{"compound": "TiVNiSi₃", "space_group": "Amm2, No. 38", "method": "DFT (PBEsol)", "formation energy from the elements [eV per atom]": -0.52}
{"compound": "skippenite (Bi₂Se₂Te)", "system": "+3.6% uniaxial strain along [0001]", "method": "rVV10", "cell volume per atom [Å³ per atom]": 32.5, "expt.": "unstrained Bi2Se2Te (R-3m): volume 29.43 Å³/atom (diffraction)"}
{"compound": "Ga3PAsSb", "space_group": "P3m1", "method": "DFT (PBEsol)", "formation energy from the elements [eV per atom]": -0.22}
{"compound": "Ge₅Si₇C₄", "space_group": "Pm, No. 6", "method": "optPBE-vdW", "remark": "doubtful: it includes the strain energy of another functional's geometry", "formation energy from the elements [eV per atom]": 0.34}